DFT results

Formula & Space group & System & Functional & Remark & Energy of formation [eV/atom] & experimental value \\
\hline
CdAl₄AsP₃S & Pm & - & PBEsol+D3(BJ) & doubtful: it includes the strain energy of another functional's geometry & -0.51 & - \\
CaH₄O₂Br₂ & C2/m & - & WC & - & -1.47 & - \\
PtSbTe & P2₁3 & - & r2SCAN+SOC & doubtful: it includes the strain energy of another functional's geometry & -0.40 & - \\
Li₂CuSbS₄ & Pc & - & PET-OMAD-S (machine-learned potential) & - & -0.65 & - \\
InSeO₃F & P1̄ & - & r2SCAN & doubtful: it includes the strain energy of another functional's geometry & -1.59 & - \\
In₂Ga₂Se₃Te & Pm & - & vdW-DF & - & -0.53 & - \\
BaPt₂Al₂ & I4/mmm & - & OFR2 & doubtful: it includes the strain energy of another functional's geometry & -0.95 & - \\
TlCdFBr₂ & P2₁/m & sheet, 1 ML & rev-vdW-DF2 & - & -1.35 & - \\
TiNi₃Al₆ & Amm2 & - & r2SCAN & - & -0.43 & - \\
GeP & R3̄m & - & r2SCAN+D3(BJ) & - & 0.00 & GeP (C2/m): formation enthalpy = -25.12 kJ/mol (298 K, dissociation pressure) \\
RbAuS2 & P4/mbm & - & PET-OMat-S (machine-learned potential) & - & -0.60 & - \\
Ag₂ZnSiSe₂Te₂ & Fmm2 & - & BEEF-vdW & - & -0.23 & - \\
Ti₄TaFe₅ & P4/mmm & - & r2SCAN & doubtful & -0.18 & - \\
Fe₆SiGe₂ & P6̄2m & - & r2SCAN & - & -0.08 & - \\
La4Zn2O & I4/mmm & - & LDA & doubtful: it includes the strain energy of another functional's geometry & -0.96 & - \\
Y2Rh2Zn & Immm & - & PBEsol & - & -0.75 & - \\